First-principles data

Co$_2$Pt$_2$NiAl$_5$ (space group Amm2), -1.2% uniaxial deformation along [010] by r2SCAN => density of states within about 0.2 eV of the Fermi level 0.369 states/eV per atom, spin polarisation near the Fermi level -7.89 %
In2LaNaCl6 (space group R3) by PBEsol (remark: doubtful) => electron effective mass 6.50 m_e
KAgC2N2 (space group R-3m) by r2SCAN => density 2.382 g/cm³, mean distance to the nearest neighbour 1.587 Å, lattice constant a 4.122 Å, lattice constant c 28.29 Å, mean distance from the K site to its 6 nearest neighbours 2.824 Å [expt.: KAgC2N2 (trigonal (F5_10), P-31c): density = 2.364 g/cm³]
AgSc$_4$AlSe$_8$ (space group P-42m), -2.4% uniaxial deformation along [100] by HSE06 => calculated band gap 2.56 eV
Rh$_7$Sn$_3$ (space group C2/m), -1.5% uniaxial deformation along [010] by MACE-MPA-0 (machine-learned potential) => volume 15.8 Å³/atom
InAl$_2$Sb$_3$ (space group Imm2), sheared by +0.75% between the [010] and [100] axes by LDA => lowest optical phonon at the zone centre (negative if imaginary) 49.98 cm⁻¹
Ba$_4$AsTe$_3$ (space group Pm-3m) by r2SCAN => density 4.912 g/cm³, mean distance to the nearest neighbour 3.491 Å, lattice constant a 6.983 Å, mean distance from the Te site to its 6 nearest neighbours 3.491 Å
zinc-blende HgS, -0.75% isotropic strain within the (001) plane by HSE06 => calculated smallest direct gap 0.404 eV [expt.: HgS (F-43m): optical gap = 0.54 eV (film, absorption edge from transmission and reflection)]
zircon ScVO$_4$, +1.5% isotropic strain within the (110) plane by PBEsol => energy relative to the unstrained cell 3.312 meV/atom, mean in-plane stress, positive in tension 3.115 GPa
ScP (space group P-6m2), -3% uniaxial strain along [11-20] by mTASK => density of states within about 0.2 eV of the Fermi level 0.030 states/eV per atom
NbPdAg (space group I4mm), in the ZrPdAg lattice by r2SCAN => mean Fermi velocity 1.660 10⁵ m/s, elastic constant C11 114.8 GPa, elastic constant C12 138.1 GPa, elastic constant C13 84.45 GPa, elastic constant C33 186.8 GPa, elastic constant C44 42.48 GPa
AgAuZnSiS$_4$ (space group I-4) by PET-MAD-S 1.6 (machine-learned potential) (remark: without LO-TO splitting) => highest zone-center phonon 497 cm-1
Au$_2$Cr$_2$O$_7$ (space group C2/m), in the Ag$_2$Cr$_2$O$_7$ lattice by r2SCAN => mean distance to the nearest neighbour 1.770 Å, mean distance from the Au site to its 6 nearest neighbours 2.358 Å
PdSe5SF2 (space group P1) by r2SCAN+rVV10 (remark: doubtful) => hole mass (harmonic mean over directions) 1.008 m_e
InScPt2Ga2 (space group P-3m1), at 2.5 GPa by r2SCAN => density of states within about 0.2 eV of the Fermi level 0.400 states/eV per atom
Sc$_2$CuIn$_3$ (space group P3m1) by N12 => formation energy -0.31 eV/atom
NiNb$_2$O$_6$ (space group Cmmm) by PBEsol (remark: not the ground state) => formation energy -2.23 eV/atom
MgNb$_2$S$_4$ (space group Pnnm) by r2SCAN => hole mass (harmonic mean over directions) 0.526 m_e
orthorhombic PbO, -0.8% uniaxial deformation along [001] by GLLB-SC => electron effective mass 0.43 m_e
V$_3$GaC (space group Cmcm), P = 3 GPa by PET-MAD-S 1.6 (machine-learned potential) => volume 11.8 Å³/atom
Ca$_4$H$_6$BrCl (space group C2/m) by PBEsol => volume 14.0 Å³/atom
C8H6O4 (space group P-1), at 4 GPa by r2SCAN+rVV10 => volume 7.8 Å³/atom [expt.: C8H6O4 (P-1) at ambient pressure: volume = 9.85 Å³/atom (298 K, diffraction)]
MnPtPd2 (space group P4/mmm) by PBEsol => density of states within about 0.2 eV of the Fermi level 1.026 states/eV per atom, mean Fermi velocity 3.255 10⁵ m/s, spin polarisation near the Fermi level 14.76 %, shear modulus (Hill average) 81.38 GPa, Young's modulus (Hill average) 215.1 GPa, elastic constant C11 266.8 GPa
Li$_8$Hg (space group I4/mmm) by PET-OMat-S (machine-learned potential) (remark: without LO-TO splitting) => highest zone-center phonon 325 cm-1